{"formula": "2H AlCu3 martensite(100) surface", "case": "8.3 Å thick layer", "xc": "PET-OMAD-S (machine-learned potential)", "surface energy per unit area [J/m²]": 1.50}
{"formula": "GaAs", "sg": "I-4m2", "case": "neutral fluorine at an interstitial site (F_i), +1% biaxial (001) strain, 32-atom supercell, As-rich conditions", "xc": "DFT (LDA)", "remark": "doubtful: it includes the strain energy of another functional's geometry", "energy of formation [eV]": -1.45}
{"formula": "Al2MnO4 spinel", "case": "neutral aluminum vacancy defect (v_Al), 28-atom simulation cell, with respect to the elemental phases", "xc": "DFT (LDA)", "remark": "doubtful: it includes the strain energy of another functional's geometry", "energy of formation [eV]": 7.37}
{"formula": "Sn4S5Te3", "sg": "R3m", "xc": "DFT-PBEsol", "formation enthalpy [eV per atom]": -0.28}
{"formula": "WTiN", "sg": "Cm", "case": "zirconium incorporated on the titanium sublattice (Zr_Ti) (site 1 of 2), 16.7% Zr doping", "xc": "DFT (LDA)", "cell parameter a [Å]": 5.113, "length of lattice vector b [Å]": 8.838, "cell parameter along the c axis [Å]": 4.758, "mean dopant-site bond length (CN = 3) [Å]": 2.169, "per-atom volume change ΔV/V_0 [%]": 2.432}
{"formula": "α-quartz GeO2", "sg": "P3221", "case": "N substituting for O, 16.7% N", "xc": "DFT-PBEsol", "M_tot per cell [Bohr magnetons]": 1}
{"formula": "L12 PtFe3", "xc": "DFT-PBE", "volume [Å³ per atom]": 13.0, "experimental value": "volume = 14.49 Å³/atom (diffraction)"}
{"formula": "CdI2-type SnSe2", "case": "sheet, 4-layer-thick film", "xc": "DFT (LDA)", "ionisation energy [eV]": 6.05}